At the HSE06 hybrid DFT level, MnNi3Ga2 in P-3m1 shows a mean density of states in a window of roughly ±0.2 eV centred on E_F of 0.422 states/eV per atom, a DOS spin polarization near E_F of -46.91 % and a largest local spin magnetic moment μ_spin of 4.085 μ_B.
At the HSE06 hybrid DFT level, the (001) surface of Hf2NbC3 in I4/mmm (6.8 Å film) shows a mean density of states in a window of roughly ±0.2 eV centred on E_F of 0.168 states/eV per atom.
At the r2SCAN meta-GGA level, TbB2 in P6/mmm shows a mean density of states in a window of roughly ±0.2 eV centred on E_F of 0.933 states/eV per atom, a mean magnitude of the group velocity on the Fermi surface of 1.797 10⁵ m/s, a DOS spin polarization near E_F of -76.78 % and a largest local spin magnetic moment μ_spin of 6.175 μ_B. Experiment gives it an ordered moment of 8.3 μB (for Tb, 5 K, neutron powder diffraction).
At the r2SCAN meta-GGA level, a (11-20) surface slab of Y3C (approximately 7 Å thick, with Lu on the outermost Y sites) shows a mean density of states in a window of roughly ±0.2 eV centred on E_F of 0.762 states/eV per atom.